Simulation summary

compound; space group; system; functional; volume per atom [Å³ per atom]; experimental value
LiAg₂In₃O₆; C2/m; -; MACE-MPA-0 (machine-learned potential); 15; -
ordered VSe₀.₇₅S₁.₂₅; Cm; -; r2SCAN+D3(BJ)-ATM; 19; -
B1 cadmium selenide; -; (001) biaxial strain, ε = +2%; HSE12; 23; unstrained CdSe (P63mc): volume 28.05 Å³/atom (diffraction)
WVSi2; P4mm; -; LAK; 14; -
ordered Ta₀.₅Nb₀.₅Mn; P4/mmm; -; DFT (PBEsol); 14; -
Ba₂ZnAl; P4/mmm; -; HSE06 hybrid DFT; 36; -
Mn4AlIn3; I4/mmm; -; MACE-MPA-0 (machine-learned potential); 17; -
alpha-arsenic telluride; -; -4.5% strain applied along the [001] axis; DFT-LDA; 26; unstrained As2Te3 (C2/m): volume 28.25 Å³/atom (diffraction)